Ge₂Bi₄Se₃Te₅ in R3m, #160 by rev-vdW-DF2 → formation enthalpy -0.23 eV atom⁻¹
Ni₄SiGeO₈ in F-43m, #216, (001) biaxial strain, ε = -4.5% by LDA → theoretical bandgap energy 0.00 eV
PtFe in R-3m, #166 by GGA-PBE → magnetic moment 1.58 μB/atom; vs measured: PtFe (L1_0, P4/mmm): saturation moment per atom = 1.7 μB (approximate value, magnetometry)
BaCaNb₂O₆ in P4/mmm, #123, (001) biaxial strain, ε = -3% by PET-OMat-S (machine-learned potential) → E_strain 30.69 meV per atom, mean in-plane normal stress in the tension-positive convention -12.63 GPa
Zr₂VRu₃Si₃ in Amm2, #38, +1.5% uniaxial strain parallel to [001] by SevenNet-0 (machine-learned potential) → atomic volume 15.4 Å^3/atom
LiGaTi2O6 in P4/mmm by SevenNet-0 (machine-learned potential) → wavenumber of the lowest-lying optical phonon at the Brillouin zone centre (negative if imaginary) -284.3 1/cm
In₂GaAlO₆ in P-6m2, #187, (11-20) biaxial strain, ε = -1.5% by HSE06@PBE → theoretical Eg^dir 3.594 eV
TeBr2 in P42/mnm by LDA (VWN) → theoretical bandgap energy 0.61 eV
VNbN₂ in P3m1, #156, keeping the TaNbN₂ lattice by GGA-PBE → DOS near EF (about ±0.2 eV) 0.562 states/eV per atom, ⟨vF⟩ 2.180 10⁵ m/s
1T-MoS2 in P-3m1 by PBE+D3(BJ) → atomic volume 16.8 Å^3/atom; vs measured: MoS2 (R3m): volume = 17.73 Å³/atom (diffraction)
L10 CoPt by TPSS → magnetic moment 1.18 μB/atom; vs measured: net moment = 1.2 μB/atom
Ta₅MoC₆ in C2/m, #12, P = 10 GPa by PET-OMat-S (machine-learned potential) → atomic volume 10.8 Å^3/atom